At the rev-vdW-DF2 level, SnZnSeTe (P-6m2, hexagonal) shows an atomic volume of 34.1 Å³/atom.

According to DFT (PBE), aluminum(III) oxide (Al<sub>2</sub>O<sub>3</sub>) (R3m, rhombohedral) (+2.4% strain applied along the [0001] axis) has an atomic volume of 9.5 Å³/atom. Experiment gives unstrained Al2O3 (R-3c) a volume of 8.47 Å³/atom (diffraction).

At the PBE+D3(BJ) level, Cs2Zn3N2S (P6/mmm) shows an atomic volume of 29.1 Å³/atom.

According to DFT-LDA, HfCaH<sub>6</sub> (C2/m, monoclinic) has an atomic volume of 7.4 Å³/atom.

According to PBE+D3(BJ), Ga8Se5S3 (Cm) (-2.4% biaxial strain in the (100) plane) has an atomic volume of 22.7 Å³/atom.

According to rev-vdW-DF2, 2H-WTe2 (P63/mmc) (-1.5% biaxial strain in the (0001) plane) has an atomic volume of 24.9 Å³/atom.

According to rigid-ion Morse (force field), ZnMgO<sub>2</sub> (Cm, monoclinic) has an atomic volume of 9.3 Å³/atom.

According to DFT (PBEsol), NaCoZr2F11 (C2/m) (-1% uniaxial strain along [010]) has an atomic volume of 14.1 Å³/atom. Experiment gives unstrained NaCoZr2F11 (C2/m) a volume of 13.98 Å³/atom (293 K, diffraction).

According to PET-MAD-S 1.6 (machine-learned potential), In<sub>4</sub>NPAs<sub>2</sub> (Cm, monoclinic) has an atomic volume of 24.0 Å³/atom.

According to DFT (PBEsol), MgSrSe<sub>2</sub> (R-3m, rhombohedral) (+1.5% biaxial strain parallel to (0001)) has an atomic volume of 25.2 Å³/atom.

According to DFT (PBEsol), Mn2IrNi (C2/m) has an atomic volume of 11.9 Å³/atom.

At the DFT (PBE) level, Cd4SeTe3 (Cm) shows an atomic volume of 34.3 Å³/atom.

At the CHGNet 0.3.0 (machine-learned potential) level, FeV (Pm-3m, cubic) shows an atomic volume of 12.0 Å³/atom. Measurements on it find a volume of 12.32 Å³/atom (diffraction).

At the DFT (PBE) level, PbHg<sub>2</sub>S<sub>2</sub>Se (I-4m2, tetragonal) shows an atomic volume of 31.5 Å³/atom.

At the DFT (PBE) level, Pt<sub>8</sub>GeSi<sub>7</sub> (Cm, monoclinic) shows an atomic volume of 15.6 Å³/atom.

According to DFT (r2SCAN), W<sub>2</sub>CO (Cc, monoclinic) has an atomic volume of 10.6 Å³/atom.

According to RPBE, nickel monosilicide (NiSi) (P6<sub>3</sub>/mmc, hexagonal) (atoms initially in the NiAs-type arrangement) has an atomic volume of 13.2 Å³/atom. Measurements on NiSi (Pnma) find a volume of 12.10 Å³/atom (diffraction).

According to GFN1-xTB (tight binding), Bi4SSeTe4 (C2/m) (at 2 GPa) has an atomic volume of 27.1 Å³/atom.

According to DFT-LDA, AlTaF<sub>5</sub> (Immm, orthorhombic) has an atomic volume of 12.5 Å³/atom.

According to DFT (PBE), manganese diboride (MnB<sub>2</sub>) (P6/mmm, hexagonal) (remark: not the ground state) has an atomic volume of 7.6 Å³/atom. As measured, MnB2 (P6/mmm) has a volume of 7.93 Å³/atom (diffraction).

At the DFT (PBEsol) level, TiNbO4 (I-4m2) shows an atomic volume of 12.1 Å³/atom.

At the PET-MAD-S 1.6 (machine-learned potential) level, SnSi<sub>4</sub>C<sub>5</sub> (R3m, rhombohedral) (at a pressure of 12 GPa) shows an atomic volume of 10.9 Å³/atom.

According to PET-OMat-S (machine-learned potential), TaPb<sub>2</sub>BiO<sub>6</sub> (C2/m, monoclinic) has an atomic volume of 15.4 Å³/atom.

At the PET-OMat-S (machine-learned potential) level, Al<sub>2</sub>GaInN<sub>4</sub> (P-42m, tetragonal) (+2% strain applied along the [100] axis) shows an atomic volume of 12.2 Å³/atom.

According to DFT (PBEsol), Heusler SnNiRh<sub>2</sub> has an atomic volume of 14.3 Å³/atom. In the lab, SnNiRh2 (Fm-3m) shows a volume of 14.44 Å³/atom (diffraction).

According to DFT (PBE), WSnO<sub>5</sub> (Pm, monoclinic) (at a pressure of 16 GPa) has an atomic volume of 12.3 Å³/atom.

At the DFT (PBEsol) level, IrPtSi<sub>2</sub> (Pmn2<sub>1</sub>, orthorhombic) (-1% biaxial strain parallel to (001)) shows an atomic volume of 14.3 Å³/atom.

According to vdW-DF-C09, GaBi (Fm-3m, cubic) has an atomic volume of 26.4 Å³/atom.

According to DFT-LDA, SnCdO<sub>2</sub> (P4mm, tetragonal) has an atomic volume of 15.9 Å³/atom.

At the MACE-MPA-0 (machine-learned potential) level, Ru<sub>2</sub>SrBaO<sub>6</sub> (P4/mmm, tetragonal) (-0.5% biaxial strain parallel to (100)) shows an atomic volume of 13.0 Å³/atom.

At the DFT-LDA level, AuSbTe<sub>2</sub> (R3m, rhombohedral) (-1.5% biaxial strain parallel to (0001)) shows an atomic volume of 26.0 Å³/atom.

At the DFT (PBE) level, Zn<sub>2</sub>Cd<sub>3</sub>MgS<sub>6</sub> (P3m1, trigonal) (+1.5% strain applied along the [1-100] axis) shows an atomic volume of 23.6 Å³/atom.